Q: What does GGA-PBEsol give for ordered CuMnAs0.5Sb0.5 (No. 99)?
A: The a-axis lattice constant is 3.717 angstrom, the c lattice constant is 6.490 angstrom, the ρ is 8.030 g/cm^3 and the mean nearest-neighbour (NN) spacing is 2.482 angstrom.

Task: estimate the GGA-PBEsol result for barium ditelluride (No. 140) (-1% biaxial strain parallel to (001)).
Answer: a-axis lattice constant 6.996 angstrom, c lattice constant 9.026 angstrom, ρ 5.902 g/cm^3, mean nearest-neighbour (NN) spacing 3.042 angstrom, d_min(Te–first shell) 2.806 angstrom and maximum first-shell bond length around tellurium 2.806 angstrom
Experimentally, unstrained BaTe2 (I4/mcm) has a = 7.181, c = 8.898 Å (single crystal, single-crystal X-ray diffraction).

Q: What does GGA-PBE give for ordered Hf0.25Zr0.25Ti0.5O2 (No. 82) (-1.2% biaxial strain parallel to (001))?
A: The a-axis lattice constant is 4.927 angstrom, the c lattice constant is 10.63 angstrom, the ρ is 6.350 g/cm^3, the mean nearest-neighbour (NN) spacing is 1.897 angstrom, the d_min(O–first shell) is 1.849 angstrom and the maximum first-shell bond length around oxygen is 1.852 angstrom.

Task: estimate the GGA-PBE result for Zr2NbO6 (No. 164).
Answer: a-axis lattice constant 3.592 angstrom, c lattice constant 8.795 angstrom, ρ 6.274 g/cm^3 and mean nearest-neighbour (NN) spacing 2.183 angstrom

Task: estimate the GGA-PBEsol result for scandium aluminate (No. 167) (pressure: 10 GPa).
Answer: a-axis lattice constant 5.059 angstrom, c lattice constant 12.16 angstrom, ρ 4.433 g/cm^3, mean nearest-neighbour (NN) spacing 1.884 angstrom, d_min(Sc–first shell) 2.008 angstrom and maximum first-shell bond length around scandium 2.008 angstrom
Experimentally, ScAlO3 (perovskite, Pnma) at ambient pressure has a density of 4.28 g/cm³.

Q: What does r2SCAN+D3(BJ) give for SbGaSe2Te (No. 12) (+3% biaxial strain parallel to (100))?
A: The a-axis lattice constant is 18.70 angstrom, the b-axis length is 4.040 angstrom, the c lattice constant is 7.141 angstrom, the ρ is 5.909 g/cm^3, the mean nearest-neighbour (NN) spacing is 2.708 angstrom and the d_min(Se–first shell) is 2.563 angstrom.

Q: What does GGA-PBEsol give for cubic perovskite strontium stannate (pressure: 5 GPa)?
A: The a-axis lattice constant is 4.016 angstrom, the ρ is 6.521 g/cm^3, the mean nearest-neighbour (NN) spacing is 2.174 angstrom, the d_min(Sr–first shell) is 2.840 angstrom, the maximum first-shell bond length around strontium is 2.840 angstrom and the relative change in volume ΔV/V0 is -2.895 %.
In experiments on SrSnO3 (orthorhombic, Pnma) at ambient pressure, the density is 6.56 g/cm³ (powder, X-ray density).

Task: estimate the LDA result for SiCO4 (No. 65) (pressure: 20 GPa).
Answer: a-axis lattice constant 5.609 angstrom, b-axis length 5.529 angstrom, ρ 4.527 g/cm^3, d_min(O–first shell) 1.601 angstrom and relative change in volume ΔV/V0 -9.209 %

Q: What does GGA-PBE give for titanium orthosilicate (No. 82) (-0.5% biaxial strain parallel to (110))?
A: The a-axis lattice constant is 5.628 angstrom, the c lattice constant is 7.911 angstrom, the ρ is 1.855 g/cm^3, the mean nearest-neighbour (NN) spacing is 1.661 angstrom, the d_min(Ti–first shell) is 1.808 angstrom and the maximum first-shell bond length around titanium is 1.808 angstrom.

Q: What does GGA-PBEsol give for Ta2W3 (Fmmm) (-1.2% biaxial strain in the (010) plane)?
A: The a-axis lattice constant is 3.150 angstrom, the b-axis length is 4.610 angstrom, the c lattice constant is 22.25 angstrom, the ρ is 18.78 g/cm^3, the mean nearest-neighbour (NN) spacing is 2.708 angstrom and the d_min(Ta–first shell) is 2.736 angstrom.

Q: What does GGA-PBEsol give for SnCo3PtS2 (No. 166) (under uniaxial strain of -1.6% in the [0001] direction)?
A: The a-axis lattice constant is 5.204 angstrom, the c lattice constant is 12.90 angstrom, the ρ is 9.134 g/cm^3, the mean nearest-neighbour (NN) spacing is 2.268 angstrom, the d_min(Co–first shell) is 2.130 angstrom and the maximum first-shell bond length around cobalt is 2.130 angstrom.

Q: What does GGA-PBEsol give for Ti2AlN (P63/mmc)?
A: The a-axis lattice constant is 2.965 angstrom, the c lattice constant is 13.53 angstrom, the ρ is 4.411 g/cm^3 and the mean nearest-neighbour (NN) spacing is 2.250 angstrom.
In the lab, it shows a = 2.989, c = 13.614 Å (powder) and a density of 4.31 g/cm³ (hexagonal H phase, 298 K, calculated from lattice parameters).

Task: estimate the r²SCAN result for SnTiBa2O6 (No. 123) (under uniaxial strain of +1% in the [001] direction).
Answer: a-axis lattice constant 5.730 angstrom, c lattice constant 4.120 angstrom, ρ 6.596 g/cm^3, mean nearest-neighbour (NN) spacing 2.178 angstrom, d_min(O–first shell) 1.975 angstrom and maximum first-shell bond length around oxygen 2.077 angstrom

Task: estimate the GGA-PBEsol result for rutile titanium dioxide (under uniaxial strain of +2% in the [001] direction).
Answer: a-axis lattice constant 4.563 angstrom, c lattice constant 3.001 angstrom, ρ 4.244 g/cm^3, mean nearest-neighbour (NN) spacing 1.960 angstrom, d_min(Ti–first shell) 1.960 angstrom and maximum first-shell bond length around titanium 1.966 angstrom
Measurements on unstrained TiO2 (P42/mnm) find a = 4.59, c = 2.96 Å (powder, X-ray diffraction). Measurements on unstrained TiO2 (rutile, P42/mnm) find a density of 4.25 g/cm³.

Q: What does GGA-PBEsol give for ordered Ta0.6Nb0.4C (No. 166) (under uniaxial strain of -1% in the [11-20] direction)?
A: The a-axis lattice constant is 3.138 angstrom, the c lattice constant is 38.65 angstrom, the ρ is 11.99 g/cm^3, the mean nearest-neighbour (NN) spacing is 2.212 angstrom, the d_min(Nb–first shell) is 2.215 angstrom and the maximum first-shell bond length around niobium is 2.234 angstrom.

Task: estimate the rev-vdW-DF2 result for tolbachite (copper(II) chloride).
Answer: a-axis lattice constant 6.840 angstrom, b-axis length 3.316 angstrom, c lattice constant 6.532 angstrom, ρ 3.472 g/cm^3, mean nearest-neighbour (NN) spacing 2.286 angstrom and lattice parameter β (conventional cell) 119.8 degrees
When it is measured, a = 6.904, b = 3.3, c = 6.824 Å (298 K, powder X-ray diffraction, on the paper's own axes) and the density is 3386 kg/m³, or 3.386 g/cm³ (298 K).

Q: What does GGA-PBE give for Ru5V2ScB2 (No. 65)?
A: The a-axis lattice constant is 13.08 angstrom, the b-axis length is 13.09 angstrom and the c lattice constant is 2.974 angstrom.

Q: What does GGA-PBEsol give for zirconia (No. 137) (under uniaxial strain of -1.5% in the [110] direction)?
A: The a-axis lattice constant is 3.567 angstrom, the c lattice constant is 5.191 angstrom, the ρ is 6.197 g/cm^3, the mean nearest-neighbour (NN) spacing is 2.071 angstrom, the d_min(Zr–first shell) is 2.071 angstrom and the maximum first-shell bond length around zirconium is 2.071 angstrom.
In experiments on unstrained ZrO2 (P42/nmc), a = 3.599, c = 5.159 Å (powder X-ray diffraction). In experiments on unstrained ZrO2 (tetragonal, P42/nmc), the density is 6.09 g/cm³ (ceramic, Y2O3-stabilised).

Task: estimate the GGA-PBE result for ordered Cd0.5Zn0.5S (No. 115).
Answer: a-axis lattice constant 4.002 angstrom, c lattice constant 5.753 angstrom, ρ 4.361 g/cm^3 and mean nearest-neighbour (NN) spacing 2.424 angstrom

Q: What does GGA-PBEsol give for PtH4 (I41md) (+1% biaxial strain in the (001) plane)?
A: The a-axis lattice constant is 5.322 angstrom, the c lattice constant is 5.488 angstrom, the ρ is 8.507 g/cm^3, the mean nearest-neighbour (NN) spacing is 1.615 angstrom, the d_min(Pt–first shell) is 1.563 angstrom and the maximum first-shell bond length around platinum is 1.836 angstrom.

Task: estimate the GGA-PBE result for RuMgO3 (No. 148).
Answer: a-axis lattice constant 5.105 angstrom, c lattice constant 14.31 angstrom, ρ 5.346 g/cm^3, mean nearest-neighbour (NN) spacing 2.022 angstrom and smallest separation between any ruthenium atom and another atom 2.022 angstrom

Task: estimate the PBE+U result for cubic FeLiK2F6.
Answer: a-axis lattice constant 8.144 angstrom

Q: What does rev-vdW-DF2 give for ZrPdSe4 (P2/m)?
A: The a-axis lattice constant is 5.880 angstrom, the b-axis length is 3.770 angstrom, the c lattice constant is 6.117 angstrom, the ρ is 6.292 g/cm^3, the mean nearest-neighbour (NN) spacing is 2.599 angstrom and the lattice parameter β (conventional cell) is 92.19 degrees.

Task: estimate the r²SCAN result for ordered YSc2.5In0.5N4 (No. 65).
Answer: a-axis lattice constant 6.579 angstrom, b-axis length 9.224 angstrom, c lattice constant 6.581 angstrom, ρ 5.235 g/cm^3, mean nearest-neighbour (NN) spacing 2.283 angstrom and d_min(Y–first shell) 2.325 angstrom

Q: What does GGA-PBE give for ordered AlP0.5As0.5 (No. 160)?
A: The a-axis lattice constant is 3.972 angstrom, the c lattice constant is 19.47 angstrom, the ρ is 2.994 g/cm^3 and the mean nearest-neighbour (NN) spacing is 2.410 angstrom.

Task: estimate the GGA-PBEsol result for Ta6ZrC7 (No. 166) (pressure: 16 GPa).
Answer: a-axis lattice constant 3.112 angstrom, c lattice constant 53.43 angstrom, ρ 14.01 g/cm^3, mean nearest-neighbour (NN) spacing 2.194 angstrom, d_min(Ta–first shell) 2.183 angstrom and maximum first-shell bond length around tantalum 2.196 angstrom

Q: What does GGA-PBEsol give for chalcopyrite copper gallium sulfide?
A: The a-axis lattice constant is 5.284 angstrom, the c lattice constant is 10.48 angstrom, the ρ is 4.480 g/cm^3 and the mean nearest-neighbour (NN) spacing is 2.276 angstrom.
In experiments on it, a = 5.36, c = 10.49 Å (tetragonal) and the density is 4.4 g/cm³ (gallite, calculated from crystal cell).

Task: estimate the GGA-PBE result for Ga2InScO6 (No. 146) (+1.5% biaxial strain parallel to (0001)).
Answer: a-axis lattice constant 5.332 angstrom, c lattice constant 14.05 angstrom, ρ 5.692 g/cm^3, mean nearest-neighbour (NN) spacing 2.017 angstrom, d_min(Sc–first shell) 2.084 angstrom and maximum first-shell bond length around scandium 2.227 angstrom

Task: estimate the r2SCAN+rVV10 result for ordered Sn0.625Ge0.375O (No. 44) (+2.25% biaxial strain parallel to (001)).
Answer: a-axis lattice constant 5.339 angstrom, b-axis length 5.357 angstrom, c lattice constant 18.31 angstrom, ρ 5.957 g/cm^3, mean nearest-neighbour (NN) spacing 2.130 angstrom and d_min(Ge–first shell) 2.082 angstrom

Task: estimate the GGA-PBEsol result for Ti3Co3Ge2Si (P-6).
Answer: a-axis lattice constant 6.029 angstrom, c lattice constant 3.727 angstrom, ρ 6.989 g/cm^3, mean nearest-neighbour (NN) spacing 2.396 angstrom, d_min(Ge–first shell) 2.360 angstrom and maximum first-shell bond length around germanium 2.631 angstrom

Task: estimate the GGA-PBEsol result for ordered Mg0.5Zn0.5Se (No. 156) (-1.6% biaxial strain parallel to (0001)).
Answer: a-axis lattice constant 4.016 angstrom, c lattice constant 6.789 angstrom, ρ 4.337 g/cm^3, mean nearest-neighbour (NN) spacing 2.459 angstrom, d_min(Mg–first shell) 2.512 angstrom and maximum first-shell bond length around magnesium 2.576 angstrom

Task: estimate the GGA-PBEsol result for matlockite-type SrFCl (P4/nmm) (-2.4% biaxial strain in the (001) plane).
Answer: a-axis lattice constant 3.994 angstrom, c lattice constant 7.102 angstrom, ρ 4.166 g/cm^3, mean nearest-neighbour (NN) spacing 2.652 angstrom, d_min(F–first shell) 2.461 angstrom and maximum first-shell bond length around fluorine 2.461 angstrom
As measured, unstrained SrFCl (P4/nmm) has a = 4.126, c = 6.958 Å.